DFT results

* GeGa2Te4 (I-4m2): PET-MAD-S 1.6 (machine-learned potential) lowest optical phonon at the zone centre (negative if imaginary) -105.8 cm⁻¹
* SnSi4C5 (P3m1), +0.8% biaxial strain in the (0001) plane: PET-OMAD-S (machine-learned potential) lowest optical phonon at the zone centre (negative if imaginary) 99.24 cm⁻¹
* diniobium carbide (#164), +0.8% biaxial strain parallel to (0001): MACE-MPA-0 (machine-learned potential) lowest optical phonon at the zone centre (negative if imaginary) 150.7 cm⁻¹
* ordered PbS<sub>0.2</sub>Te<sub>0.8</sub> (#139): GGA-PBE volume 33.9 Å³/atom
* yttrium monoselenide (#225), fixed YTe cell: PET-OMAD-S (machine-learned potential) (remark: without LO-TO splitting) top optical phonon 140 cm-1
* ordered Zr<sub>0.5</sub>Ti<sub>0.5</sub>O<sub>2</sub> (#166), pressurized to 6 GPa: LDA (VWN) calculated band gap 1.52 eV; vs observed: Zr0.5Ti0.5O2 (alloy, Pbcn) at ambient pressure: band gap = 3.65 eV (diffuse reflectance at room temperature)
* Be<sub>3</sub>CdS<sub>2</sub>Te<sub>2</sub> (#160): PBEsol+D3(BJ) calculated band gap 1.40 eV
* Hg<sub>3</sub>S<sub>2</sub>Se (#5): PET-OMAD-S+D3(BJ) (machine-learned potential) volume 22.2 Å³/atom